First-principles data

## Na<sub>3</sub>AuO<sub>2</sub> in #136
r²SCAN results
K<sub>0</sub>: 44 GPa

## Li<sub>2</sub>InAlS<sub>4</sub> in #82
r²SCAN results
K<sub>0</sub>: 45 GPa

## LiSr<sub>4</sub>B<sub>3</sub>N<sub>6</sub> in #229
r²SCAN results
K<sub>0</sub>: 79 GPa

## RbAg<sub>2</sub>FeV<sub>2</sub>O<sub>8</sub> in #147
r²SCAN+U results
K<sub>0</sub>: 96 GPa

## CuGaCr<sub>4</sub>Se<sub>8</sub> in #216
r²SCAN results
K<sub>0</sub>: 79 GPa

## α-FeC<sub>2</sub>O<sub>4</sub>·2H<sub>2</sub>O
r²SCAN results
K<sub>0</sub>: 28 GPa

## CaIF in P4/nmm
r²SCAN results
K<sub>0</sub>: 19 GPa

## Cs3Mg2H7 in P21/m
r²SCAN results
K<sub>0</sub>: 19 GPa

## Ti3P in P42/n
r²SCAN results
K<sub>0</sub>: 150 GPa

## Ca2FeRhO6 in P21/c
r²SCAN+U results
K<sub>0</sub>: 170 GPa

## BaNi<sub>2</sub>Cu<sub>3</sub> in #63
r²SCAN results
K<sub>0</sub>: 87 GPa

## ThRu<sub>2</sub>B<sub>2</sub> in #70
r²SCAN results
K<sub>0</sub>: 202 GPa

## LiY<sub>2</sub>GaO in #123
r²SCAN results
K<sub>0</sub>: 85 GPa

## Fe4Co8Ga3Ge in R-3m
r²SCAN results
K<sub>0</sub>: 207 GPa

## Hg<sub>3</sub>Te<sub>2</sub>Br<sub>2</sub> in #199
r²SCAN+rVV10 results
K<sub>0</sub>: 23 GPa

## HfCuSiAs in P4/nmm
r²SCAN results
K<sub>0</sub>: 136 GPa

## Al<sub>3</sub>BC<sub>3</sub> in #194
r²SCAN results
K<sub>0</sub>: 159 GPa
measured: Al3BC3 (phase not stated): bulk modulus = 123 GPa (ceramic)

## LaAsS<sub>3</sub> in #33
r²SCAN results
K<sub>0</sub>: 47 GPa

## NaSrP in P-62m
r²SCAN results
K<sub>0</sub>: 41 GPa

## AgBiP<sub>2</sub>S<sub>6</sub> in #2
r²SCAN+rVV10 results
K<sub>0</sub>: 29 GPa

## Al<sub>2</sub>SiS in #122
r²SCAN+rVV10 results
K<sub>0</sub>: 73 GPa

## MoP in P-6m2
r²SCAN results
K<sub>0</sub>: 230 GPa
measured: bulk modulus = 213 GPa (WC-type hexagonal, powder, 300 K, high-pressure synchrotron XRD)

## Pr<sub>2</sub>Co<sub>2</sub>SnC in #71
r²SCAN results
K<sub>0</sub>: 94 GPa

## GdFeSi in #129
r²SCAN results
K<sub>0</sub>: 84 GPa

## Ba<sub>4</sub>Ta<sub>4</sub>O<sub>11</sub> in #123
r²SCAN results
K<sub>0</sub>: 172 GPa

## Th<sub>2</sub>Cu<sub>2</sub>Sn in #65
r²SCAN+rVV10 results
K<sub>0</sub>: 92 GPa

## ZrTiCr<sub>4</sub> in #164
r²SCAN results
K<sub>0</sub>: 120 GPa

## NaCrF<sub>4</sub> in #14
r²SCAN+U results
K<sub>0</sub>: 50 GPa

## L21 Ni<sub>2</sub>ZnGe
GGA-PBEsol results
K<sub>0</sub>: 179 GPa

## Al<sub>2</sub>CTe in #122
r²SCAN results
K<sub>0</sub>: 96 GPa

## Mn<sub>5</sub>Al in #123
r²SCAN results
K<sub>0</sub>: 67 GPa

## Bi<sub>4</sub>SeS<sub>2</sub> in #166
r²SCAN+rVV10 results
K<sub>0</sub>: 39 GPa